Calculated properties

With r2SCAN's gap plus its shift to 300 K, by r2SCAN's harmonic phonons, and in part a learned potential's expansion of a structure that it relaxed and DFT didn't, we obtain for CaZn2P2 [P-3m1] (on the r2SCAN structure) a computed band gap of 1.03 eV.
With GLLB-SC, we obtain for chalcopyrite silver gallium selenide [I-42d, tetragonal] (on the r2SCAN structure) a computed band gap of 1.12 eV. As measured, it has a band gap of 1.7 eV (optical absorption edge).
Calculations on Hg2SO4 [P2/c] with HSE06 yield a computed band gap of 3.39 eV.
With HSE06, corrected for spin-orbit coupling, we obtain for rhombohedral perovskite cesium germanium iodide a computed band gap of 1.37 eV. When CsGeI3 (R3m) is measured, the band gap is 1.63 eV.
With r2SCAN, we obtain for ferroelectric lithium tantalate a computed band gap of 4.32 eV. Experiment gives LiTaO3 (R3c) a band gap of 4.7 eV.
Calculations on cotunnite-type SnCl2 [Pnma] with HSE06+D3 yield a computed band gap of 3.88 eV. As measured, it has a band gap of 3.9 eV.
Calculations on double perovskite Sr2InNbO6 [P21/c, monoclinic] with r2SCANh yield a computed band gap of 5.15 eV.
With TASK, we obtain for Cs2In2(Te4O10)(TeO3)2 [P-1, triclinic] (on the r2SCAN structure) a computed band gap of 4.20 eV.
Calculations on Cs2CuNbSe4 [Fddd] (on the r2SCAN+rVV10 structure) with r2SCAN+DMFT at 600 K with a fixed double counting, paramagnetic yield a computed band gap of 2.00 eV.
With G₀W₀@HSE06, we obtain for orthorhombic palladium diselenide [Pbca, orthorhombic] (on the r2SCAN structure) a computed band gap of 1.18 eV. As measured, it has a band gap of 0.4 eV (orthorhombic, polycrystal, thermal gap, p-type).
With evGW0, we obtain for ZnSc2S4 [Fd-3m, cubic] (on the r2SCAN structure) a computed band gap of 2.31 eV. In experiments on it, the optical gap is 2.1 eV (at 300 K, by optical measurement).
Calculations on ytterbium phosphate [I41/amd, tetragonal] with vdW-DF-cx yield a computed band gap of 0.00 eV.
Calculations on HgCl [I4/mmm] (on the r2SCAN+rVV10 structure) with QSGW with the vertex yield a computed band gap of 4.05 eV. Measurements on it find a band gap of 3.5 eV.
Calculations on MgFe2O4 [Imma] (on the r2SCAN+U structure) with r2SCAN0 yield a computed band gap of 4.20 eV.
With r2SCAN+rVV10, corrected for spin-orbit coupling, we obtain for AlVTe2O8 [P21/c, monoclinic] a computed band gap of 2.93 eV. As measured, AlVTe2O8 (P21/c) has a band gap of 2.9 eV (UV-vis diffuse reflectance).
With PBE0, we obtain for Mg10Si3O14(OH)4 [Pnn2, orthorhombic] a computed band gap of 7.86 eV.
With G₀W₀@HSE06 with spin-orbit coupling, we obtain for manganese germanium diphosphide chalcopyrite (on the r2SCAN structure) a computed band gap of 2.00 eV.
With QSGW, we obtain for B2 cesium auride (on the r2SCAN structure) a computed band gap of 2.94 eV. As measured, it has an optical gap of 2.5 eV (strong excitonic absorption threshold, weaker absorption at lower energies, optical absorption).
With PBE0, we obtain for potassium dimolybdate [P-1, triclinic] a computed band gap of 5.83 eV.
With HSE06, we obtain for spinel CdSc2S4 a computed band gap of 1.97 eV. Experimentally, it has a band gap of 2.3 eV (spinel).
With G₀W₀@r2SCAN+U, we obtain for rock-salt chromium nitride (on the r2SCAN structure) a computed band gap of 1.52 eV.
Calculations on alpha-NbO2 [I41/a] with AM05 yield a computed band gap of 0.40 eV. When NbO2 (I41/a) is measured, the band gap is 0.88 eV.
With LC-ωPBE, we obtain for Hg3AsS4Cl [P63mc, hexagonal] (on the r2SCAN structure) a computed band gap of 7.17 eV. In experiments on it, the band gap is 2.41 eV (optical absorption).
With G₀W₀@PBE, we obtain for CsBiGeS4 [P21/c, monoclinic] (on the r2SCAN+rVV10 structure) a computed band gap of 2.77 eV. In experiments on CsBiGeS4 (monoclinic), the band gap is 2.28 eV.